- YVO4 in I41/amd, Se substituting for V, 1 in 6: DD-r2SCANH theoretical largest spacing between adjacent energy levels near the Fermi level 2.781 eV, theoretical energy gap between occupied and unoccupied states 2.291 eV, total spin magnetic moment of the cell 1 μB, maximum atom-resolved spin moment 0.188 μB [measured: undoped YVO4 (zircon, I41/amd): band gap = 3.8 eV (single crystal, optical absorption and reflectance)]
- (100)-oriented Al$_{2}$ZnCu$_{2}$ surface in Pmmn, No. 59, 6.1 Å thick film: HISS density of electronic states g(E) within roughly 0.2 eV on either side of the Fermi level 0.280 states/eV per atom
- (001)-oriented Pd$_{3}$AsSe surface in C2/m, No. 12, 19.2 Å thick film: DFT-PBEsol density of electronic states g(E) within roughly 0.2 eV on either side of the Fermi level 0.654 states/eV per atom
- (100)-oriented CuNaF$_{3}$ surface in Pnma, No. 62, 11.1 Å thick film: TASK total magnetic moment per atom 0.20 μB/atom
- (001)-oriented TcUC$_{2}$ surface in Pnma, No. 62, 16.4 Å thick film: HSEsol density of electronic states g(E) within roughly 0.2 eV on either side of the Fermi level 0.642 states/eV per atom
- Ta2SnO6 in C2/c, V substituting for Ta, 1 in 8: DFT-HSE06 unit-cell parameter a 17.16 Å, unit cell dimension b 4.840 Å, c lattice constant 5.555 Å, mean distance between the dopant and its 6 nearest neighbours 1.933 Å, relative change in volume per atom -1.389 %
- CsMgTlCl6 in P312, (11-20) surface, 9.9 Å film: HLE16 theoretical smallest direct gap 1.802 eV
- (010)-oriented MnB$_{4}$ surface in Pnnm, No. 58, 13.3 Å thick film: DFT-r2SCAN total magnetic moment per atom 0.20 μB/atom
- Al$_{5}$Cu$_{2}$Ni$_{2}$Co in P4mm, No. 99: PET-OMat-S (machine-learned potential) formation energy per atom -0.46 eV/atom
- (100)-oriented Cu$_{2}$GeSe$_{2}$Te surface in Imm2, No. 44, 6.1 Å thick film: DFT-r2SCAN electron work function 5.31 eV
- (11$\bar{2}$0)-oriented AlTa$_{2}$Zr$_{3}$C$_{2}$ surface in P3m1, No. 156, 7.9 Å thick film: DFT-PBEsol density of electronic states g(E) within roughly 0.2 eV on either side of the Fermi level 0.725 states/eV per atom
- VTi$_{2}$Hf$_{2}$Se$_{10}$, 2D form: DFT (LDA) density of electronic states g(E) within roughly 0.4 eV on either side of the Fermi level 0.408 states/eV per atom, DOS spin polarization near E$_{F}$ 17.11 %, maximum atom-resolved spin moment 0.643 μB